Computed values

## Magnéli phase V<sub>5</sub>O<sub>9</sub> (space group P-1)
r2SCAN+U+rVV10 results
maximum on-site magnetic moment: 1.40 μ_B
net magnetization: 0.58 T
modulus of the electron spin polarization P(E<sub>F</sub>): 100 %
energetic preference for ferromagnetism over the lowest-lying alternative ordering: 11 meV per magnetic atom

## ludwigite (Mg<sub>2</sub>FeO<sub>2</sub>(BO<sub>3</sub>))
HSE06 results
remark: the magnetic order is undecided
maximum on-site magnetic moment: 4.00 μ_B
net magnetization: 0.00 T

## Ba<sub>2</sub>MnTeO<sub>6</sub> (space group Fm-3m)
HSE06 results
maximum on-site magnetic moment: 4.25 μ_B
net magnetization: 0.00 T
energetic preference for ferromagnetism over the lowest-lying alternative ordering: -23 meV per magnetic atom
experiment: ordered moment 4.34 μB (for Mn, 2.1 K, neutron powder diffraction)

## V<sub>3</sub>Te<sub>2</sub> (space group I4/mmm)
r2SCAN results
remark: the magnetic order is undecided
maximum on-site magnetic moment: 1.77 μ_B
net magnetization: 0.18 T
modulus of the electron spin polarization P(E<sub>F</sub>): 42 %
energetic preference for ferromagnetism over the lowest-lying alternative ordering: -40 meV per magnetic atom

## MnCu<sub>3</sub> (space group Pm-3m)
r2SCAN results
maximum on-site magnetic moment: 3.94 μ_B
net magnetization: 0.00 T
modulus of the electron spin polarization P(E<sub>F</sub>): 0.00 %
energetic preference for ferromagnetism over the lowest-lying alternative ordering: -58 meV per magnetic atom

## Fe5B2 (space group Cmmm)
r2SCAN results
maximum on-site magnetic moment: 2.84 μ_B
net magnetization: 2.09 T
modulus of the electron spin polarization P(E<sub>F</sub>): 9 %
energetic preference for ferromagnetism over the lowest-lying alternative ordering: 32 meV per magnetic atom

## TiMnFe4 (space group F-43m)
r2SCAN results
maximum on-site magnetic moment: 3.64 μ_B
net magnetization: 1.71 T
modulus of the electron spin polarization P(E<sub>F</sub>): 69 %
energetic preference for ferromagnetism over the lowest-lying alternative ordering: 137 meV per magnetic atom

## SrCrF<sub>4</sub> (space group I4/mcm)
r2SCAN+U results
remark: the magnetic order is undecided
maximum on-site magnetic moment: 3.07 μ_B
net magnetization: 0.53 T
energetic preference for ferromagnetism over the lowest-lying alternative ordering: 0.0 meV per magnetic atom